DFT results

compound, symmetry, case, experiment, method, remark, result
AlInN4Sc2, I-4m2, 1/1 SL, -, LDA, -, hole effective mass (harmonic mean over directions) 0.672 m_e
Cd2SSe2TeZn2, R3m, 1/1 SL, -, LDA, doubtful: the gap is so narrow that the bands may be inverted, hole effective mass (harmonic mean over directions) 0.147 m_e
CoFe2Ni2, Cm, -, -, r2SCAN, -, electronic DOS in a window of about ±0.4 eV centered on the Fermi energy 0.793 states/eV per atom; near-E_F spin polarization -65.64 %; maximum spin magnetic moment on a single atom 2.981 Bohr magnetons
GaInSb2, P3m1, 1/1 SL, -, PET-OMat-S (machine-learned potential), -, bulk elastic modulus 39 GPa
RbNaH2O2, Pm, -, -, PBEsol+D3(BJ), -, average electron effective mass 0.47 m_e
Cd4MgN4Zn, P4/nmm, 2/2 SL, -, SevenNet-l3i5 (machine-learned potential), -, atomic volume 15.5 Å3/atom
V3Mn3SnPb, P-6m2, 1 + 1 superlattice, -, r2SCAN, doubtful, electronic DOS in a window of about ±0.4 eV centered on the Fermi energy 0.843 states/eV per atom; near-E_F spin polarization 7.37 %; maximum spin magnetic moment on a single atom 2.026 Bohr magnetons
titanium tetrachloride, P2/c, -, "TiCl4 (P21/c): volume 29.62 Å³/atom (150 K, diffraction)", PBE+D3(BJ), -, atomic volume 24.6 Å3/atom
PtS4Sn, C2/m, -, -, r2SCAN, -, calculated VBM–CBM gap 0.90 eV
Ge2NiPt, Pmc21, -, -, r2SCAN, doubtful: it includes the strain energy of another functional's geometry, E_form -0.37 eV atom⁻¹
thallium(I) oxide, -, ultrathin sheet, -, PBEsol, -, VBM depth below vacuum 4.87 eV
Hf2N2IBr, -, sheet, -, HSE06@PBE, -, calculated VBM–CBM gap 1.94 eV
half-Heusler CoMnSb, F-43m, -, -, PBE, -, atomic volume 16.5 Å3/atom
Ge2S3Te, C2, -, -, PBE, -, atomic volume 28.7 Å3/atom
alpha-ThSi2-type lanthanum digermanide, -, -, -, PBE, -, E_form -0.69 eV atom⁻¹
C8HfTiY2, Pmmm, 1/1 SL, -, SevenNet-0 (machine-learned potential), -, E_form 0.07 eV atom⁻¹
Al2SbAs, P-4m2, 3 + 3 superlattice, -, PBE, -, E_form -0.30 eV atom⁻¹
SSe3SnZr, P3m1, 2/2 SL, -, SevenNet-l3i5+D3(BJ) (machine-learned potential), -, E_form -0.90 eV atom⁻¹
2H-copper scandium oxide, -, -, -, MACE-MPA-0 (machine-learned potential), -, E_form -2.51 eV atom⁻¹
tantalum disulfide, -, "ultrathin sheet, bilayer, 180° twist, S on top of Ta", -, LDA, -, electronic DOS in a window of about ±0.2 eV centered on the Fermi energy 0.758 states/eV per atom
CdMgP4Si2, I-4, -, -, r2SCAN, -, ρ_calc 3.125 g/cm³; average distance from each atom to its closest neighbor 2.329 Å; unit-cell parameter a 5.702 Å; c 10.36 Å; average distance d_avg from P to the 4 nearest atoms 2.405 Å
Al2GaInN4, P3m1, 3/3 SL, -, HSE06@PBE, -, calculated VBM–CBM gap 1.63 eV
Bi2SeTe2, -, "ultrathin sheet, parallel-stacked bilayer, Te on top of Bi", -, PBE+D3(BJ), -, bilayer E_bind per unit area 0.374 J/m²
CdHgSSe, P222, 2/2 SL, -, PET-MAD-S 1.6 (machine-learned potential), -, bulk elastic modulus 52 GPa